DFT results

Within r²SCAN, Ag7PSe6 argyrodite is found to have a volume of 22.7 Å³ per atom. Experiment gives it a volume of 22.32 Å³/atom (293 K, diffraction).